DFT results

Compound & Symmetry & System & expt. & Method & Remark & Calculated band gap [eV] \\
\hline
Ag1 Ni1 Pt2 Si4 & Pm & under biaxial strain of +3% in the (001) plane & - & SCAN & - & 0.00 \\
fergusonite lutetium niobate & - & under biaxial strain of +3% in the (001) plane & - & HSE06 & - & 5.50 \\
Ag2 Bi1 O4 Sb1 & C2 & - & - & r2SCAN+D3(BJ) & - & 1.35 \\
Au1 Ga1 S1 Te1 & P3m1 & constrained to the InGaSTe lattice & - & HSE06+D3(BJ) & - & 0.00 \\
As1 P2 S6 Tl1 & P2$_{1}$ & - & - & GLLB-SC & - & 3.79 \\
Co4CuSe8 & F-43m & -1.2% uniaxial strain along [001] & - & vdW-DF3-opt1 & - & 0.00 \\
Au2 Bi1 Cu1 O4 & P1 & - & - & HSE06 & - & 0.97 \\
stannite Cu$_{2}$HgSnS$_{4}$ & - & -3% biaxial strain parallel to (001), zero out-of-plane strain & unstrained Cu2HgSnS4 (I-42m): band gap = 0.83 eV (powder, UV/Vis/NIR diffuse reflectance) & N12-SX & - & 0.94 \\
Ta3MoN2 & P-3m1 & P-3m1 order with 25% unlike pairs & - & vdW-DF-cx & - & 0.00 \\
Bi2 Ge3 O9 & P6$_{3}$/m & under biaxial strain of +1% in the (0001) plane & - & HSE06 & - & 4.52 \\
Cd1 Cs1 La1 Se3 & Cmcm & - & - & CAM-B3LYP & - & 5.87 \\
Au4 Cu5 Sc1 & C2/m & - & - & PBEsol & - & 0.00 \\
ilmenite nickel(II) titanate & R$\bar{3}$ & under an applied pressure of 4 GPa & - & PBEsol+DMFT & - & 3.11 \\
Br1 Dy1 I1 & P2$_{1}$/m & - & - & HSE06+D3(BJ) & doubtful & 1.17 \\
Ag6 Hf1 Mg3 Ti2 & Cmmm & +2% strain applied along the [100] axis & - & AM05 & - & 0.00 \\
Gd2CN2O2 & P-3m1 & - & - & r2SCAN0 & - & 5.84 \\
Au1 Cl1 I2 Rb4 & P$\bar{1}$ & - & - & PBEsol+D3 & - & 3.21 \\
TiP2O6F2 & P-3m1 & - & - & HSE06+D3 & - & 4.13 \\
Ba1 Fe1 La2 S5 & I4/mcm & magnetic moments reversed on every other (101) plane & - & HSE06 & - & 2.27 \\
BaCaCdSb2 & Cmc21 & - & - & HSE06 & - & 0.81 \\
S5 Ta1 V1 & P$\bar{1}$ & - & - & HSE06 & - & 0.00 \\
Bi1 Pt6 Sc1 & P4/mmm & - & - & AM05 & - & 0.00 \\
C$_{9}$H$_{4}$Cl$_{3}$IO & P$\bar{1}$ & under an applied pressure of 6 GPa & - & HSE06+D3(BJ) & - & 3.90 \\
C4H6Se & C2/c & - & - & vdW-DF-cx & - & 1.55 \\
chalcopyrite copper indium sulfide & - & +3% strain applied along the [100] axis & unstrained CuInS2 (chalcopyrite, I-42d): band gap = 1.53 eV & HSE06 & - & 1.16 \\
rock-salt HgSe & Fm-3m & at 6 GPa & HgSe (F-43m) at ambient pressure: band gap = 0.0 eV (zero-gap material) & HSE06 & - & 0.00 \\
ZrTiV3Ni & R3m & - & - & r²SCAN & - & 0.00 \\
Br1 C3 F3 N2 S3 & P2$_{1}$/m & constrained to the C$_{3}$H$_{3}$BrN$_{2}$S$_{3}$ lattice & - & PBEsol0 & - & 2.88 \\
KNaTl2Cl8 & I-4 & - & - & HSE06 & - & 3.52 \\
Bi7SbSe12 & Pm & - & - & HSE12 & - & 1.70 \\
Al5 Pd1 Y1 & P4/mmm & -0.5% strain applied along the [100] axis & - & HSE06 & - & 0.00 \\
Al3 Cu7 Ru2 & I$\bar{4}$m2 & under biaxial strain of +1% in the (001) plane & - & r²SCAN & - & 0.00 \\